Simulation summary

Calculations on Ga2SbBN4 in P-6m2 with rev-vdW-DF2 yield a calculated density of 4.609 g/cm^3, an average distance from each atom to its closest neighbor of 1.889 Å, an a-axis lattice constant of 3.272 Å, a lattice constant c of 12.75 Å and a mean distance d_avg of the 3 nearest atoms from the Sb site of 1.889 Å.
Calculations on V4Ni4SnSi3 in P-43m with DFT (PBE) yield a magnetic moment per atom of 0.33 Bohr magnetons per atom.
With r2SCAN meta-GGA, we obtain for CuIn2GeO6 in P-6m2 (-2.4% biaxial strain in the (0001) plane) an a-axis lattice constant of 3.354 Å, a lattice constant c of 11.79 Å, a calculated density of 6.676 g/cm^3, an average distance from each atom to its closest neighbor of 1.948 Å, a shortest center-to-vertex distance in the O coordination polyhedron of 1.827 Å and a longest O bond length in the first coordination shell of 2.091 Å.
With SevenNet-0 (machine-learned potential), we obtain for Ti4VCrC4 in C2/m a G_VRH of 63.90 GPa, a modulus of elasticity (Hill average) of 161.8 GPa, an isotropic Poisson ratio (VRH) of 0.266, a v_L (polycrystal) of 6.324 km/s, an isotropic aggregate V_S of 3.568 km/s and a θ_D from elastic constants of 526.1 K.
Calculations on Li2TaNbO6 in C2/m (+1.2% uniaxial strain along [100]) with HSE06@PBE yield a theoretical direct band gap of 5.806 eV.
With r2SCAN meta-GGA, we obtain for PdNiGeSi in Pm (+0.8% uniaxial strain along [100]) (remark: doubtful: the k-mesh, or the interpolation on it, may be too coarse) a strain-induced change in total energy of 0.540 meV atom⁻¹ and an applied uniaxial stress (σ > 0 for tension) of 0.827 GPa.
Calculations on Ti3PtSi4 in Pm (-4.5% uniaxial strain along [001], other dimensions held) with MACE-MPA-0 (machine-learned potential) yield a strain-induced change in total energy of 14.40 meV atom⁻¹ and an applied uniaxial stress (σ > 0 for tension) of -7.714 GPa.
With DFT (PBEsol), we obtain for In2GaP2As in Imm2 an a-axis lattice constant of 4.089 Å, a lattice parameter b of 4.106 Å, a lattice constant c of 17.46 Å, a calculated density of 4.942 g/cm^3 and an average distance from each atom to its closest neighbor of 2.481 Å.
Calculations on YScAlN3 in Amm2 (at 12 GPa) with r2SCAN meta-GGA yield an a-axis lattice constant of 4.461 Å, a lattice parameter b of 4.485 Å, a lattice constant c of 13.54 Å, a calculated density of 4.975 g/cm^3, an average distance from each atom to its closest neighbor of 2.113 Å and a shortest center-to-vertex distance in the Al coordination polyhedron of 1.912 Å.
Calculations on a 2D form of CuTe with HSE06 hybrid DFT (remark: doubtful: this k-mesh is coarse for a metal) yield a work function φ of 4.61 eV.
With PET-OMAD-S (machine-learned potential), we obtain for In6Se7 in P2_1/m a ΔH_f of -0.47 eV/atom.
With GW (G0W0 from PBE), we obtain for PbFCl-type CaHBr (-1% biaxial strain in the (001) plane) a theoretical direct band gap of 6.286 eV.
With mBJ, we obtain for BaSr2Ti3O9 in P-3m1 (+1% biaxial strain in the (0001) plane, other dimensions held) a harmonic mean of the directional hole effective masses of 1.389 mₑ.
With GFN1-xTB (tight binding), we obtain for HfZrTi2S8 in Pm (-3.6% biaxial strain in the (001) plane) (remark: doubtful: it relaxed to a cell whose proportions differ from the given one's by over 8%) an electron effective mass m* of 5.33 mₑ.
With DFT (PBE), we obtain for ZrHfO4 in P2/c a mean atomic volume of 14.5 Å^3/atom.
Calculations on MoCrC2 in P-3m1 with DFT (PBE) yield a mean atomic volume of 9.5 Å^3/atom.
Calculations on half-Heusler MgAuSn with DFT (PBEsol) yield a mean atomic volume of 22.4 Å^3/atom. Experiment gives it a volume of 21.95 Å³/atom (diffraction).
With DFT (PBEsol), we obtain for GaAlS3 in Pmn2_1 an electron effective mass m* of 0.32 mₑ.
With HSE06@PBE, we obtain for Bi2OSe2 in P4/nmm a theoretical bandgap energy of 0.99 eV.
With LAK, we obtain for RuCu2 in Fm-3m a theoretical bandgap energy of 0.00 eV.
With r2SCAN meta-GGA, we obtain for Ga3AsP2O12 in C2 (+1.6% biaxial strain in the (001) plane) an electron effective mass m* of 0.58 mₑ.
Calculations on LiCO2 in P2_1/c with DFT (PBEsol) yield a mean atomic volume of 9.3 Å^3/atom.
With vdW-DF-C09, we obtain for W2SSe3 in P3m1 (-1% uniaxial strain along [1-100]) a harmonic mean of the directional hole effective masses of 0.809 mₑ, a strain-induced change in total energy of 1.235 meV atom⁻¹ and an applied uniaxial stress (σ > 0 for tension) of -2.010 GPa.
With DFT (PBE), we obtain for RuCuGa6 in P-6m2 (remark: doubtful: it includes the strain energy of another functional's geometry) a ΔH_f of -0.01 eV/atom.